Computed values

According to LDA, LuScTe$_2$BrCl (space group Pmm2) has a cell volume per atom of 29.0 Å^3/atom.

According to BLYP, HfCo$_2$Cu (space group P4/mmm) has a cell volume per atom of 13.6 Å^3/atom.

At the SCAN level, Na$_3$Ag$_3$Sb$_2$ (space group R-3m) shows a cell volume per atom of 25.4 Å^3/atom.

At the r2SCAN level, Nb2Tl (space group I4/mmm) shows a cell volume per atom of 19.7 Å^3/atom.

At the PET-OMAD-S (machine-learned potential) level, wurtzite ZnO (space group P63mc) (-0.8% biaxial strain in the (11-20) plane) shows a cell volume per atom of 11.7 Å^3/atom. Experimentally, unstrained ZnO (P63mc) has a volume of 11.80 Å³/atom (diffraction).

At the LDA level, InAlS3 (space group R3c) shows a cell volume per atom of 18.8 Å^3/atom.

According to AM05, ordered In$_{0.5}$Ga$_{0.5}$Sb (space group P3m1) has a cell volume per atom of 31.8 Å^3/atom.

According to vdW-DF3-opt1, ordered Hf$_{0.75}$Ti$_{0.25}$N (space group Cmmm) has a cell volume per atom of 11.0 Å^3/atom.